Calculated properties

We ran DFT (PBEsol) on a (1 0 0)-oriented surface of LaIr2Ge2 (lanthanum iridium germanide) (P4/nmm) (4.3 Å thick) and found that its calculated band gap is 0.00 eV. Experimentally, bulk LaIr2Ge2 (P4/nmm) has a band gap of 0 eV (a metal, no gap).